Ru<sub>2</sub>AuAl<sub>3</sub> (P4/mmm)
functional: r²SCAN
formation energy: -0.69 eV per atom

Ba<sub>2</sub>PI (R-3m)
functional: r²SCAN+rVV10
formation energy: -1.71 eV per atom

Mg<sub>10</sub>Os<sub>4</sub>SiH<sub>24</sub> (I4/m)
functional: r²SCAN
formation energy: -0.38 eV per atom

Ta<sub>2</sub>MoB<sub>6</sub> (P6/mmm)
functional: r²SCAN
formation energy: -0.55 eV per atom

Nb<sub>5</sub>Si<sub>3</sub> (I4/mcm)
functional: r²SCAN
formation energy: -0.74 eV per atom
measured: formation enthalpy -452.2 kJ/mol

LaInO2 (R-3m)
functional: r²SCAN
formation energy: -2.34 eV per atom

HfGeO<sub>4</sub> (I4<sub>1</sub>/a)
functional: r²SCAN+rVV10
formation energy: -2.90 eV per atom

tetragonal YOCl (P4/nmm)
functional: r²SCAN+rVV10
formation energy: -3.51 eV per atom
measured: formation enthalpy -1005 kJ/mol (powder, 298 K, solution calorimetry in 4 N HCl)

AcAlO<sub>3</sub> (Pm-3m)
functional: r²SCAN
formation energy: -3.60 eV per atom

Hg<sub>7</sub>In<sub>2</sub>Te<sub>10</sub> (P-4m2)
functional: GGA-PBE
formation energy: -0.18 eV per atom

Cs<sub>4</sub>RbF<sub>5</sub> (I4/m)
functional: r²SCAN
formation energy: -2.85 eV per atom

alpha-quartz SiO<sub>2</sub>
functional: r²SCAN+rVV10
formation energy: -3.06 eV per atom
measured: formation enthalpy -910.9 kJ/mol (low quartz (α-quartz), 298 K)

NbGeSb (I4/mmm)
functional: GGA-PBE
formation energy: -0.18 eV per atom

HfPt2 (Pnma)
functional: r²SCAN
formation energy: -1.14 eV per atom

Sr(NH2)2 (I41/amd)
functional: r²SCAN
formation energy: -0.64 eV per atom
measured: formation enthalpy -83.2 kcal/mol (298 K)

NaPt<sub>3</sub>B (Pm-3m)
functional: r²SCAN+rVV10
formation energy: -0.29 eV per atom

PtRhF<sub>5</sub> (C2/c)
functional: r²SCAN
formation energy: -1.50 eV per atom

Rh4GeSb2P (Pm)
functional: r²SCAN
formation energy: -0.56 eV per atom

Li<sub>2</sub>CaO<sub>2</sub> (P-3m1)
functional: r²SCAN
formation energy: -2.46 eV per atom

L21 Ru<sub>2</sub>TiSn
functional: r²SCAN+rVV10
formation energy: -0.67 eV per atom

Zn<sub>2</sub>P<sub>2</sub>SeS<sub>5</sub> (C2/m)
functional: HSE06+D3
formation energy: -0.51 eV per atom

KPt<sub>2</sub> (P6/mmm)
functional: GGA-PBE
formation energy: 0.10 eV per atom

BaHBr (P4/nmm)
functional: r²SCAN+rVV10
formation energy: -1.69 eV per atom

LaAu (Pm-3m)
functional: GGA-PBE
formation energy: -0.78 eV per atom

Zr<sub>3</sub>Te (I-4)
functional: r²SCAN
formation energy: -0.58 eV per atom

chlorargyrite (AgCl)
functional: r²SCAN+rVV10
formation energy: -0.67 eV per atom
measured: formation enthalpy -127.1 kJ/mol (chlorargyrite, 298.15 K)

TlYO<sub>2</sub>Br<sub>2</sub> (Immm)
functional: r²SCAN+rVV10
formation energy: -1.92 eV per atom

HfBe (Cmcm)
functional: r²SCAN
formation energy: -0.10 eV per atom

Pr<sub>2</sub>ScPt<sub>2</sub> (R-3)
functional: r²SCAN
formation energy: -1.04 eV per atom

Y<sub>2</sub>MgNi<sub>2</sub> (P4/mbm)
functional: r²SCAN
formation energy: -0.32 eV per atom

BaLa2Al2Ge2 (Imm2)
functional: r²SCAN
formation energy: -0.69 eV per atom

RbLaBe<sub>4</sub>N<sub>4</sub> (P4/nbm)
functional: r²SCAN
formation energy: -1.16 eV per atom